Calculated properties

NaCuO (I4/mmm, no. 139) was studied in r2SCAN+U, where its volume equals 14.9 Å3/atom. As measured, it has a volume of 15.27 Å³/atom (diffraction).
Within r²SCAN, Y2S3 (yttrium sesquisulfide) (P-4m2, no. 115) is found to have a volume of 22.4 Å3/atom. Experiment gives Y2S3 (P21/m) a volume of 23.57 Å³/atom (293 K, diffraction).
Ta2WCN2 (P3m1) was studied in r²SCAN, where its volume equals 10.7 Å3/atom.
NH4Na2Tl3Be2InAlF14 (P1, no. 1) was studied in r2SCAN+rVV10, where its volume equals 12.5 Å3/atom.
AtI (astatine monoiodide) (Cmc21, no. 36) was studied in r2SCAN+D4, where its volume equals 49.8 Å3/atom.
Ir4ZnAl3 (Im-3m, no. 229) was studied in r²SCAN, where its volume equals 13.4 Å3/atom.
Li3Sc2Al15 (R-3m, no. 166) was studied in r²SCAN, where its volume equals 16.6 Å3/atom.
ScTa2N3 (P63/mmc) was studied in r²SCAN, where its volume equals 10.7 Å3/atom.
Ir3Ge2Te (P21/c) was studied in r2SCAN+rVV10, where its volume equals 17.0 Å3/atom.
Within HSE06, Bi2O3 (R-3c) is found to have a volume of 16.3 Å3/atom. Experiment gives Bi2O3 (P-421c) a volume of 16.91 Å³/atom (diffraction).
D03 Fe3Be (Fm-3m, no. 225) was studied in r²SCAN, where its volume equals 10.9 Å3/atom.
HfP2O6 (P21, no. 4) was studied in r²SCAN, where its volume equals 14.2 Å3/atom.
Within r²SCAN, BaPd2Ge2 (I4/mmm, no. 139) is found to have a volume of 22.3 Å3/atom.
hexagonal gadolinium(III) oxide was studied in r²SCAN, where its volume equals 14.2 Å3/atom. In experiments on Gd2O3 (Ia-3), the volume is 15.80 Å³/atom (293 K, diffraction).
Sn3Si4As3P4 (P-6, no. 174) was studied in rev-vdW-DF2, where its volume equals 25.3 Å3/atom.
AcAs (Fm-3m) was studied in HSE06, where its volume equals 33.2 Å3/atom.